Within GW (G₀W₀@PBE), ordered GeS0.5Te0.5 (space group Cm) (-3% (100) biaxial strain) (remark: doubtful: the gap is so narrow that the bands may be crossed or inverted) is found to have a theoretical E_g^dir of 0.405 eV. the scandium indium gallium oxide Sc2InGaO6 (space group Cm) was studied in SevenNet-l3i5 (machine-learned potential), where its heat of formation equals -2.52 eV/atom. Within PW91, rutile magnesium difluoride is found to have an atomic volume of 11.6 Å^3/atom. When MgF2 (P42/mnm) is measured, the volume is 10.73 Å³/atom (diffraction). Within GGA-PBEsol, WCO4 (space group F-43m) (at 1.5 gigapascals) is found to have a density of states within about 0.2 eV of the Fermi energy of 0.600 states/eV per atom. Within GGA-PBE, ScB2N3 (space group Cm) is found to have an atomic volume of 10.5 Å^3/atom. Within rigid-ion Morse (force field), NiO (space group Fm-3m) (+2% biaxial strain in the (001) plane) (remark: not the ground state) is found to have a strain energy E_s of 7.983 meV per atom and a mean in-plane stress σ_∥ (positive = tensile) of 6.573 GPa. Within HSE06@PBE, InAlPSb (space group Pmm2) is found to have a theoretical E_g^dir of 0.862 eV. Within r2SCAN+D3(BJ), the tungsten molybdenum vanadium telluride WMo2VTe8 (space group Pm) is found to have a density of states within about 0.4 eV of the Fermi energy of 0.348 states/eV per atom. Within PBE+D3(BJ), ordered Mo0.5W0.5Se2 (space group P-3m1) ([11-20] axis strained uniaxially by -1.2%) is found to have a lattice parameter a of 3.275 angstrom, a c lattice constant of 25.57 angstrom, a calculated density of 8.391 g/cm3, an average nearest-neighbor distance of 2.526 angstrom, a min. Se–1NN distance of 2.522 angstrom and a largest Se–ligand distance in the first coordination shell of 2.539 angstrom. R-diniobium pentoxide (space group C2/m) was studied in GGA-PBEsol, where its average distance from the O site to the atoms in its nearest-neighbour shell equals 1.969 angstrom. Within GGA-PBE, the hafnium titanium zirconium oxide HfTiZr2O8 (space group P-42m) (remark: doubtful) is found to have a direction-averaged hole mass m_h (harmonic mean) of 2.432 m0. Within r²SCAN, Hf2WSiO8 (space group I-4m2) (remark: doubtful: it includes the strain energy of another functional's geometry) is found to have a heat of formation of -2.95 eV/atom. the lead zirconium tin oxide Pb3Zr2SnO9 (space group P4mm) was studied in GGA-PBE, where its CBM effective mass equals 0.34 m0. Within PET-OMat-S+D3(BJ) (machine-learned potential), Yb2Ti2O7 (space group Fd-3m) (+1.5% biaxial strain in the (001) plane) is found to have an atomic volume of 11.6 Å^3/atom. Measurements on unstrained Yb2Ti2O7 (Fd-3m) find a volume of 11.68 Å³/atom (diffraction). the tungsten ruthenium oxide WRuO4 (space group P-6m2) was studied in GGA-PBE, where its magnetic moment equals 0.13 μB per atom. Within PET-OMat-S+D3(BJ) (machine-learned potential), zinc-blende gallium(III) antimonide (+1.5% (110) biaxial strain) (remark: without LO-TO splitting) is found to have a highest optical phonon frequency at Γ of 218 cm^-1. In the lab, GaSb (F-43m) shows a highest zone-centre phonon of 226 cm⁻¹ (by Raman scattering, on a bulk sample). Within DFT-LDA, the vanadium rhenium sulfide VReS4 (space group P-6m2) (-1.5% (0001) biaxial strain) is found to have a density of states within about 0.2 eV of the Fermi energy of 0.766 states/eV per atom. Within MS2, Zr3Bi intermetallic (space group P6_3/mmc) (remark: doubtful: it includes the strain energy of another functional's geometry) is found to have a heat of formation of -0.27 eV/atom. MgCuPCl (space group Pmm2) (-0.75% uniaxial strain along [100]) was studied in PW91, where its theoretical band-gap energy equals 0.00 eV. erbium monoarsenide (space group Fm-3m) was studied in r²SCAN (remark: not the ground state), where its magnetic moment equals 1.46 μB per atom. Within DFT-LDA, the sodium tantalum niobium oxide Na2TaNbO6 (space group R-3) (remark: doubtful: it includes the strain energy of another functional's geometry) is found to have a heat of formation of -2.87 eV/atom. W2Ta2Se3Te5 (space group P3m1) was studied in rev-vdW-DF2, where its heat of formation equals -0.35 eV/atom. Within PBE+D3(BJ), ordered WSe1.75Te0.25 (space group P3m1) (+3% (0001) biaxial strain) is found to have an atomic volume of 21.4 Å^3/atom. VReS3Te (space group P3m1) was studied in MACE-MPA-0 (machine-learned potential) (remark: doubtful: it includes the strain energy of another functional's geometry), where its heat of formation equals -0.39 eV/atom.